DFT results

AlBN₂ (Pmn2₁, No. 31)
functional: MACE-MPA-0+D3(BJ) (machine-learned potential)
formation energy: -1.13 eV atom⁻¹

Ru₆PtNiSi₄ (Pm, No. 6)
functional: LDA
electronic density of states near the Fermi level (within about 0.4 eV): 0.807 states/eV per atom

Fe₁₂Pt₃Pd (I4/mmm, No. 139)
functional: EAM (force field)
bulk elastic modulus: 152 GPa

In3B2N5 (R3m)
functional: r²SCAN+SOC
orientationally averaged effective hole mass (harmonic average): 0.252 m0

t-tellurium, -1.6% uniaxial strain along [1-100]
functional: SevenNet-l3i5 (machine-learned potential)
remark: without LO-TO splitting
top zone-centre optical mode: 102 cm-1
observed: unstrained Te (P3221): highest zone-centre phonon 142 cm⁻¹ (Raman)

Hf₂Si₃C₄Ge (R3m, No. 160), +1.5% biaxial strain in the (0001) plane
functional: rev-vdW-DF2
strain perpendicular to the (0001) plane: -0.717 %

InSbS₄ (Cmmm, No. 65)
functional: r2SCAN
remark: doubtful
electronic density of states near the Fermi level (within about 0.2 eV): 0.149 states/eV per atom

As₄Sb₂STe₈ (C2/m, No. 12)
functional: r²SCAN+rVV10
remark: doubtful: the gap is so narrow that the bands may be inverted
CBM effective mass: 0.12 m0

NaMg₁₄Nb (P-6m2, No. 187), +1.5% biaxial strain in the (11-20) plane
functional: r2SCAN
electronic density of states near the Fermi level (within about 0.4 eV): 0.508 states/eV per atom

rhombohedral germanium(II) telluride, at 1 GPa
functional: SevenNet-l3i5 (machine-learned potential)
volume per atom: 27.4 Å³ per atom
observed: GeTe (Fm-3m) at ambient pressure: volume 27.27 Å³/atom (diffraction)

PdCoNi2 (F-43m)
functional: BLYP
total magnetic moment per atom: 0.85 μ_B/atom

δ-HAlO₂ (Pmn2₁, No. 31)
functional: MACE-MPA-0+D3(BJ) (machine-learned potential)
formation energy: -2.52 eV atom⁻¹
observed: HAlO2 (boehmite, Cmcm): formation enthalpy -1000 kJ/mol (298 K)

B2 YAu (Pm-3m, No. 221)
functional: PBEsol
bulk elastic modulus: 96 GPa

K2MnZnF6 (P4/mmm)
functional: PBE+U
volume per atom: 14.8 Å³ per atom

L12 Pd3Sn (Pm-3m), +1% uniaxial strain along [111], other dimensions held
functional: HSE06
theoretical VBM–CBM gap: 0.00 eV

lead monoselenide, two-dimensional crystal, +1% uniaxial strain in its plane, at right angles to a shortest lattice vector
functional: rVV10
CBM effective mass: 0.13 m0

La₂CrMnS₆ (Fm-3m, No. 225)
functional: MACE-MPA-0 (machine-learned potential)
remark: without LO-TO splitting
top zone-centre optical mode: 339 cm-1

SnSi3O8 (C2/m), +1% biaxial strain in the (100) plane
functional: rigid-ion Morse (force field)
volume per atom: 9.3 Å³ per atom

AuGaSeTe (P4mm)
functional: PBEsol
volume per atom: 24.9 Å³ per atom

SnCdSSe (R3m, No. 160)
functional: PBEsol
orientationally averaged effective hole mass (harmonic average): 0.467 m0

NaHZnSiO₄ (P2₁2₁2₁, No. 19), +0.75% biaxial strain in the (100) plane
functional: PBEsol
theoretical direct gap E_g,dir: 3.488 eV

Si₃CGe₂ (I-4m2, No. 119)
functional: PBEsol
volume per atom: 17.1 Å³ per atom

TaNbO₅ (P2/m, No. 10), +2.4% biaxial strain in the (001) plane
functional: optB88-vdW
remark: doubtful
orientationally averaged effective hole mass (harmonic average): 4.707 m0

Nb₂CN (P4/mmm, No. 123)
functional: PBE
bulk elastic modulus: 305 GPa

Al₃P₂As (P3m1, No. 156), -2.4% biaxial strain in the (0001) plane
functional: HSE06@PBE
theoretical direct gap E_g,dir: 3.139 eV

TaNb3P4 (Pmm2)
functional: PBEsol
remark: doubtful
formation energy: -0.83 eV atom⁻¹

anhydrous lithium hydroxide (P4/nmm, No. 129), -1.5% uniaxial strain along [100]
functional: PBE+D3
strain-induced change in total energy: 0.379 meV/atom
uniaxial stress (tension positive): -0.953 GPa

RuCo₂NiSi₈ (R3m, No. 160)
functional: PBE
volume per atom: 13.5 Å³ per atom

Ge₅Si (P3m1, No. 156), +2% biaxial strain in the (0001) plane, other dimensions held
functional: PBEsol
remark: without LO-TO splitting
top zone-centre optical mode: 377 cm-1

Mg3PAs (Cmme), -1% biaxial strain in the (100) plane
functional: PBEsol
theoretical VBM–CBM gap: 0.63 eV

Zr₃NbN₄ (Pm-3m, No. 221)
functional: SevenNet-l3i5 (machine-learned potential)
longitudinal wave speed c_L in a polycrystal: 7.419 km s⁻¹
aggregate shear-wave velocity V_S: 3.938 km s⁻¹
elastic-constant Debye temperature T_D: 573.0 K

ScAlTa₂O₈ (P2, No. 3)
functional: rSCAN
volume per atom: 10.8 Å³ per atom